DFT results

AgPt$_{2}$Ru$_{3}$ (Cm) by r²SCAN → formation energy per atom 0.17 eV/atom
Ni$_{4}$La$_{3}$Si$_{2}$(110) surface (C2/m), 14.9 Å film by r²SCAN → mean nearest-neighbour (NN) spacing 2.462 Å, slab thickness between the outermost nuclei 13.93 Å, shortest interatomic distance d$_{min}$ 2.222 Å
ordered InAs$_{0.2}$Sb$_{0.8}$(010) surface (Imm2), 11.4 Å film by PBEsol → EA 4.11 eV
Ga3AlPAs3 (P3m1), neutral Ga vacancy (next to 3 As and 1 P), 32-atom cell by PBEsol+D3 (remark: doubtful) → total spin magnetic moment of the cell 1.041 μB
InLiP$_{2}$O$_{7}$ (P2$_{1}$), Zn dopant on an In site, 1 in 4 by HSE06 → computed widest DOS gap near the Fermi level E$_{F}$ 5.606 eV, computed E$_{LUMO}$ − E$_{HOMO}$ 0.236 eV, total spin magnetic moment of the cell 1 μB, highest spin magnetic moment among all atomic sites 0.272 μB
BiRh$_{4}$Sr$_{2}$Sb$_{3}$ (C222), neutral Sb vacancy (5-fold site), 30-atom cell, from the pure elements by r²SCAN → defect formation energy 3.43 eV
MnTiO$_{4}$(001) surface (P2/c), 9.7 Å film by PBEsol (remark: not the ground state) → highest spin magnetic moment among all atomic sites 2.437 μB
SnPd$_{9}$Hf$_{2}$ (P4/mmm), Zr dopant on a Hf site, 1 in 4 by r2SCAN+SOC (remark: doubtful: it includes the strain energy of another functional's geometry) → substitutional energy 0.17 eV
Mg$_{4}$Ca$_{3}$(101) surface (I4/mmm), 7.4 Å film by WC → E$_{vac}$ − E$_{F}$ 2.14 eV
TaTi$_{3}$(100) surface (Imm2), 7.0 Å film by r²SCAN → density of states within about 0.2 eV of the Fermi energy 1.286 states/eV per atom
La3Pt2NiSn3, (10-10) film, about 13 Å thick (on the ordered crystal's own axes), with Lu for the outermost La by r²SCAN → computed energy band gap 0.00 eV
TiHfSc$_{4}$O$_{10}$ (Cm), neutral O vacancy (site 5 of 10), 48-atom cell, from the pure elements by PBEsol → defect formation energy 6.57 eV
V$_{3}$SrO$_{8}$ (C2/m) by SOGGA → density of states within about 0.4 eV of the Fermi energy 0.312 states/eV per atom, spin polarisation of the electronic states near the Fermi level 85.71 %, highest spin magnetic moment among all atomic sites 0.840 μB
2H-CuYO$_{2}$, Ta dopant on an Y site, 25% Ta by mTASK → total spin magnetic moment of the cell 0.000 μB, highest spin magnetic moment among all atomic sites 0.003 μB
ordered Ge$_{0.2}$Si$_{0.8}$O$_{2}$ (F222), neutral O vacancy (site 3 of 3), 30-atom cell, from the pure elements by r2SCAN+rVV10 (remark: doubtful: it includes the strain energy of another functional's geometry) → defect formation energy 5.94 eV
Al$_{4}$Ga$_{2}$La(100) surface (Cmmm), 6.3 Å film by TM (remark: doubtful) → density of states within about 0.2 eV of the Fermi energy 0.531 states/eV per atom
AlGaNP(110) surface (Pmc2$_{1}$), 9.1 Å film by HISS → EA 3.36 eV
BiSnAu$_{2}$ (Pmmn) by HSE06 → computed energy band gap 0.00 eV
Co$_{2}$TiSi (Fm-3m) by vdW-DF2 → net magnetic moment μ 0.50 Bohr magnetons per atom; vs measured: saturation moment per atom = 0.49 μB (L2_1)
Pt$_{3}$PdGe$_{2}$ (Pmc2$_{1}$) by r²SCAN → density of states within about 0.4 eV of the Fermi energy 0.187 states/eV per atom, G$_{Hill}$ 36.88 GPa, Hill-averaged Young's modulus 103.7 GPa, Poisson's ratio (Voigt–Reuss–Hill average) 0.405, polycrystalline P-wave velocity 3.938 km s⁻¹, transverse elastic wave velocity in the polycrystal 1.573 km s⁻¹
Y2IrNi3As4 (P-4m2), Pb substituting for As (site 1 of 3), 1 in 16 by LDA → density of states within about 0.4 eV of the Fermi energy 0.522 states/eV per atom
rock-salt HfC (Fm-3m), neutral Hf vacancy, 54-atom cell, C-rich by r²SCAN (remark: doubtful: the cell's symmetry or starting geometry may have kept it from a lower structure) → defect formation energy 7.58 eV
PdSr$_{3}$Ba (I4mm), neutral Sr vacancy (9-fold site), 25-atom cell by r2SCAN+SOC → density of states within about 0.4 eV of the Fermi energy 0.790 states/eV per atom
InZnPd$_{2}$ (P4/mmm) by BEEF-vdW → density of states within about 0.4 eV of the Fermi energy 0.380 states/eV per atom
laitakarite (Bi$_{4}$Se$_{3}$) by HSE12s → computed E$_{LUMO}$ − E$_{HOMO}$ 0.000 eV
Ti2Mo3Si3 (Ibam), (010) surface, 9.7 Å film by PBEsol → E$_{vac}$ − E$_{F}$ 4.61 eV
TaLiO$_{3}$ (P-1) by HSE06 → computed widest DOS gap near the Fermi level E$_{F}$ 5.952 eV, computed E$_{LUMO}$ − E$_{HOMO}$ 5.952 eV; vs measured: TaLiO3 (R3c): band gap = 4.5 eV (UV absorption edge)
NaLiNb2Se4 (P-3m1), neutral Nb vacancy, 32-atom cell, from the pure elements by HSE06 (remark: doubtful: it includes the strain energy of another functional's geometry) → defect formation energy 4.42 eV
Ga$_{2}$SiSe (I-42d) by r²SCAN → formation energy per atom -0.31 eV/atom
Nb$_{3}$TaRu$_{4}$C$_{6}$ (P1) by r²SCAN → density of states within about 0.4 eV of the Fermi energy 0.378 states/eV per atom, ΔH$_{mix}$ relative to Ru$_{2}$Ta$_{2}$C$_{3}$ (C2/m) and Ru$_{2}$Nb$_{2}$C$_{3}$ (C2/m) -0.459 meV/atom
ordered MgIn$_{4.5}$Ga$_{0.5}$ (P4/mmm), Sn dopant on a Mg site, 1 in 4 by LDA (remark: doubtful: it includes the strain energy of another functional's geometry) → substitutional energy 0.40 eV
Ga$_{7}$Zn$_{5}$La (C2) by LDA (remark: doubtful) → density of states within about 0.4 eV of the Fermi energy 0.363 states/eV per atom